Simulation summary

NiPtAl2 in P4/mmm (-0.8% uniaxial strain along [001]) was studied in SevenNet-l3i5 (machine-learned potential) (remark: doubtful: it relaxed to a cell whose proportions differ from the given one's by over 8%), where its average volume per atom equals 13.5 Å³ per atom.
ScIrGa2 in Cmcm (+1.5% uniaxial strain along [010]) was studied in PET-OMat-S (machine-learned potential), where its average volume per atom equals 17.2 Å³ per atom.
Ag2Bi2O2SSe in P4mm was studied in SevenNet-0+D3(BJ) (machine-learned potential), where its average volume per atom equals 18.1 Å³ per atom.
TaSi2 in Cmcm was studied in r2SCAN+SOC, where its average volume per atom equals 14.9 Å³ per atom. In experiments on TaSi2 (P6422), the volume is 14.47 Å³/atom (diffraction).